DFT results

CdHgO2 (space group C2/m) | r2SCAN+rVV10 | atomic volume: 15.1 Å^3/atom [experimental value: volume = 15.04 Å³/atom (diffraction)]
CdY3N (space group Imma) | r2SCAN meta-GGA | atomic volume: 22.3 Å^3/atom
AgSb2Te4 (space group R-3m) | r2SCAN+rVV10 | atomic volume: 29.9 Å^3/atom
AgHg2GaSe4 (space group I-4) | r2SCAN+rVV10 | atomic volume: 26.7 Å^3/atom
Pt7Sn (space group Fm-3m) | r2SCAN meta-GGA | atomic volume: 15.8 Å^3/atom
GaZr3 (space group I-4), no spin | r2SCAN meta-GGA | atomic volume: 21.4 Å^3/atom
Al8Cu4Ca (space group I4/mmm) | r2SCAN+rVV10 | atomic volume: 15.0 Å^3/atom
Re2VTi (space group Fm-3m) | r2SCAN meta-GGA | atomic volume: 14.3 Å^3/atom
W7FeY16O48 (space group P1) | r2SCAN meta-GGA | atomic volume: 12.9 Å^3/atom
IrCdIn (space group Pmmm) | r2SCAN meta-GGA | atomic volume: 21.2 Å^3/atom
ScTi2Ir2 (space group I4/mmm) | r2SCAN meta-GGA | atomic volume: 18.4 Å^3/atom
orthorhombic CoLa2O4 | r2SCAN meta-GGA | atomic volume: 13.8 Å^3/atom [experimental value: volume = 13.50 Å³/atom (diffraction)]
RhFeO4 (space group Cmmm) | r2SCAN meta-GGA | atomic volume: 9.9 Å^3/atom
Ir4Na3Ge4 (space group I-43m) | r2SCAN meta-GGA | atomic volume: 19.4 Å^3/atom
WZ InP | r2SCAN meta-GGA | atomic volume: 25.8 Å^3/atom [experimental value: InP (F-43m): volume = 25.41 Å³/atom (diffraction)]
ZnP2 (space group C2/c) | r2SCAN+rVV10 | atomic volume: 18.8 Å^3/atom [experimental value: ZnP2 (P43212): volume = 19.82 Å³/atom (diffraction)]
Co7Fe3 (space group C2/m) | r2SCAN+rVV10 | atomic volume: 11.1 Å^3/atom
Th4Si3S (space group I4/mmm) | r2SCAN+rVV10 | atomic volume: 26.5 Å^3/atom
ZnNi8Co3P8O32 (space group P1) | r2SCAN+U | atomic volume: 10.9 Å^3/atom
Zn2TiON2 (space group P63mc) | r2SCAN meta-GGA | atomic volume: 11.9 Å^3/atom
MnNiSiO4 (space group Pnma) | HSE06 hybrid DFT | atomic volume: 10.9 Å^3/atom
ZnCeGe2 (space group I4/mmm) | r2SCAN meta-GGA | atomic volume: 20.6 Å^3/atom
MoTa2Te6 (space group C2/m) | r2SCAN+D4 | atomic volume: 27.4 Å^3/atom
Ba2Ta8O11 (space group I4/mmm) | r2SCAN meta-GGA | atomic volume: 13.6 Å^3/atom